{"formula": "Ga2PSb", "sg": "R3m", "xc": "PBE+D3(BJ)", "calculated band gap E_g [eV]": 0.00}
{"formula": "PbSiAs2", "sg": "R3m, rhombohedral", "xc": "DFT-PBEsol", "calculated band gap E_g [eV]": 0.00}
{"formula": "SnPbSeTe", "sg": "R3m, rhombohedral", "case": "-2.4% equibiaxial strain in (0001)", "xc": "hybrid DFT (HSE06)", "calculated band gap E_g [eV]": 0.00}
{"formula": "monoclinic SnK2Br6", "case": "-1.5% equibiaxial strain in (001)", "xc": "HSE06@PBE", "calculated band gap E_g [eV]": 2.84}
{"formula": "GaInN2", "sg": "P3m1, trigonal", "case": "P3m1 atomic arrangement with 50% mixed pairs", "xc": "BLYP", "calculated band gap E_g [eV]": 0.45, "experiment": "In0.5Ga0.5N (alloy, wurtzite, P63mc): band gap 1.75 eV (film, 295 K, optical absorption)"}
{"formula": "MoWS4", "sg": "P-6m2", "case": "+0.5% biaxial strain in the (0001) plane", "xc": "hybrid DFT (HSE06)", "calculated band gap E_g [eV]": 1.26, "experiment": "unstrained MoWS4 (alloy, P63/mmc): band gap 1.4 eV (photoluminescence at ambient conditions)"}
{"formula": "wurtzite LiBr", "xc": "GW (G0W0@PBEsol)", "calculated band gap E_g [eV]": 7.48, "experiment": "LiBr (rock salt, Fm-3m): band gap 7.6 eV (mostly low-temperature values)"}
{"formula": "Ge2Bi2Te5", "sg": "Cm", "xc": "HSE06@PBE", "remark": "doubtful", "calculated band gap E_g [eV]": 0.48}
{"formula": "GeSe", "case": "sheet, -1.5% biaxial strain in its plane", "xc": "hybrid DFT (HSE06)", "calculated band gap E_g [eV]": 1.35}
{"formula": "RuPtNi2Al8", "sg": "C2", "case": "+1.12% shear strain between [010] and [100]", "xc": "DFT-PBE", "calculated band gap E_g [eV]": 0.00}
{"formula": "ZnMgGe2O6", "sg": "R3, rhombohedral", "case": "uniaxially strained by -1.6% along [11-20]", "xc": "DFT-PBE", "calculated band gap E_g [eV]": 3.03}
{"formula": "BiSbSe3", "case": "free-standing 2D crystal, strained -2% along both in-plane axes", "xc": "DFT (LDA)", "calculated band gap E_g [eV]": 0.79}
{"formula": "Al2PSb", "sg": "R3m", "case": "-2% uniaxial strain along [0001]", "xc": "HSE06@PBE", "calculated band gap E_g [eV]": 1.02}
{"formula": "PbSnGe2", "sg": "R3m, rhombohedral", "xc": "WC", "calculated band gap E_g [eV]": 0.00}
{"formula": "PdLi2O2", "sg": "Immm, orthorhombic", "case": "uniaxially strained by -0.75% along [010]", "xc": "DFT-PBE", "calculated band gap E_g [eV]": 1.28}
{"formula": "Bi2PbTe4", "case": "free-standing 2D crystal", "xc": "DFT (r2SCAN)", "calculated band gap E_g [eV]": 1.32}